Simulation summary

Q: What does MN12-SX give for MoRh [P4/mmm, tetragonal] (under biaxial strain of -0.8% in the (001) plane)?
A: The mean density of states in a window of roughly ±0.2 eV centred on EF is 0.362 states/eV per atom and the average Fermi velocity is 10.06 10⁵ m/s.

Q: What does r2SCAN+rVV10 give for CuSn3O4 [P4mm, tetragonal]?
A: The heat of formation is -1.2 eV/atom.

Task: estimate the PBEsol result for RbClF [I4/mmm, tetragonal].
Answer: electron effective mass 1.46 m_e

Task: estimate the rev-vdW-DF2 result for BNH5Br [Cmc21] (on the lattice of BNH5Cl).
Answer: calculated lowest direct band-gap energy E_dir 5.278 eV

Q: What does SevenNet-0 (machine-learned potential) give for NiWO4 [P2/c] (+1% biaxial strain in the (010) plane)?
A: The E_strained − E_unstrained is 1.433 meV/atom and the average of the two in-plane principal stresses (tension taken as positive) is 2.037 GPa.

Task: estimate the PBEsol result for MoW2C [Cmcm, orthorhombic].
Answer: average volume per atom 13 Å^3/atom

Q: What does r2SCAN give for TaW7 [P4/mmm, tetragonal] (under biaxial strain of +2% in the (100) plane)?
A: The c is 6.501 Å, the mass density is 18.42 g/cc, the ⟨dNN⟩ is 2.742 Å, the distance from tantalum to the closest atom in its first coordination shell is 2.759 Å, the maximum distance from Ta to its first-shell neighbors is 2.823 Å and the out-of-plane strain normal to (100) is -1.663 %.

Task: estimate the HSE06 result for La2Au3Al4Ge [P-4m2, tetragonal].
Answer: heat of formation -0.8 eV/atom

Task: estimate the r2SCAN result for PtNi2Al3 [P4/mmm, tetragonal] (in the unit cell of MnNi2Al3).
Answer: ⟨dNN⟩ 2.503 Å and Pt-site bond length averaged over the 14 nearest neighbours 2.787 Å

Task: estimate the PBEsol result for trigonal barium disilicide [P-3m1, trigonal] ((11-20) in-plane biaxial strain of +1.5%, no out-of-plane cell relaxation).
Answer: mean density of states in a window of roughly ±0.2 eV centred on EF 0.358 states/eV per atom, average Fermi velocity 5.789 10⁵ m/s, E_strained − E_unstrained 4.284 meV/atom and average of the two in-plane principal stresses (tension taken as positive) 1.832 GPa

Task: estimate the r2SCAN result for ordered CaAl0.5Ga0.5SnH [P3m1, trigonal].
Answer: mass density 4.219 g/cc, ⟨dNN⟩ 2.149 Å, a 4.381 Å, c 19.71 Å and Ca-site bond length averaged over the 3 nearest neighbours 2.546 Å

Q: What does PBEsol+DMFT give for B2 CoFe [Pm-3m, cubic]?
A: The maximum long-time d-shell magnetic moment in the paramagnetic phase is 2.313 μB and the max. d-shell μ_inst is 2.616 μB.

Q: What does r2SCAN give for Be2ZnSe3 [Cc]?
A: The average volume per atom is 19 Å^3/atom.

Task: estimate the vdW-DF result for Al4BN4As [R3m, rhombohedral] (remark: doubtful: it includes the strain energy of another functional's geometry).
Answer: heat of formation -1.0 eV/atom

Task: estimate the r2SCAN result for RbKNaAgF6 [F-43m] (on the lattice of RbKNaCuF6).
Answer: mean density of states in a window of roughly ±0.2 eV centred on EF 0.891 states/eV per atom

Q: What does r2SCAN give for 15R-silicon carbide (ε_[1-100] = +1.6%, uniaxial)?
A: The mh* (harmonic average over directions) is 0.687 m_e, the E_strained − E_unstrained is 4.015 meV/atom and the tension-positive uniaxial stress is 7.834 GPa.
In experiments on unstrained SiC (6H, P63mc), the hole mass is 1 m_e (single overall value).

Task: estimate the MS-PBEl result for vacancy-ordered double perovskite Rb2PtCl6 [Fm-3m] (+1% biaxial strain in the (001) plane) (remark: doubtful: the result may have an error that comes from the set-up or the analysis).
Answer: electron effective mass 0.80 m_e

Q: What does HSE06 give for LaAu2Zn2 [I4/mmm]?
A: The wavenumber of the lowest-lying optical phonon at the Brillouin zone centre (negative if imaginary) is 55.37 cm⁻¹.

Q: What does N12 give for LiBa2CuSb2 [P-6m2, hexagonal]?
A: The heat of formation is -0.7 eV/atom.

Q: What does r2SCAN give for PbBiAsS5 [P-1, triclinic]?
A: The mh* (harmonic average over directions) is 1.077 m_e, the modulus of rigidity (Hill average) is 15.41 GPa, the isotropic Young's modulus in the Voigt–Reuss–Hill (VRH) scheme is 36.55 GPa, the polycrystalline Poisson's ratio ν (Hill average) is 0.186 and the polycrystalline longitudinal sound velocity is 2.774 km/s.

Q: What does PET-OMat-S (machine-learned potential) give for ScPtNS [P4/mmm]?
A: The heat of formation is -0.6 eV/atom.

Task: estimate the PET-OMAD-S (machine-learned potential) result for SrMgCr2O8 [I-4m2, tetragonal].
Answer: wavenumber of the lowest-lying optical phonon at the Brillouin zone centre (negative if imaginary) -109.2 cm⁻¹

Q: What does r2SCAN+rVV10 give for orthorhombic chromium monoboride?
A: The average volume per atom is 8 Å^3/atom.
In the lab, CrB (Cmcm) shows a volume of 8.50 Å³/atom (diffraction).

Task: estimate the optPBE-vdW result for Cu2MnSiS3Se [Cm, monoclinic] (at 5 GPa).
Answer: maximum spin magnetic moment on a single atom 4.103 μB

Task: estimate the EAM (force field) result for Ti3Fe2Pd [P4/mmm, tetragonal] (under biaxial strain of +2% in the (001) plane).
Answer: average volume per atom 15 Å^3/atom

Q: What does r2SCAN give for In2Al5P3As4 [R3m, rhombohedral] (at 4 GPa)?
A: The electron effective mass is 0.33 m_e.

Task: estimate the PBE0 result for defect chalcopyrite cobalt thiogallate (parallel spin configuration).
Answer: magnetic moment per atom 0.4 μB/atom

Q: What does HSE06 give for LuScTe2 [P-3m1]?
A: The calculated energy gap is 0.0 eV.

Task: estimate the RPA@PBEsol result for W4GeC2As [P-6m2, hexagonal] (remark: doubtful: it includes the strain energy of another functional's geometry).
Answer: heat of formation 0.2 eV/atom

Q: What does MACE-MPA-0 (machine-learned potential) give for infinite-layer SrCuO2 [P4/mmm] (-1.2% biaxial strain in the (100) plane)?
A: The average volume per atom is 13 Å^3/atom.

Q: What does HSE06 give for MnRh3O8 [R-3m, rhombohedral]?
A: The maximum spin magnetic moment on a single atom is 3.035 μB.

Task: estimate the HSE06 result for BeCd3SeTe3 [Amm2, orthorhombic].
Answer: mass density 5.557 g/cc, ⟨dNN⟩ 2.562 Å, a 4.373 Å, b-axis lattice constant 8.802 Å, c 12.55 Å and Be-site bond length averaged over the 4 nearest neighbours 2.510 Å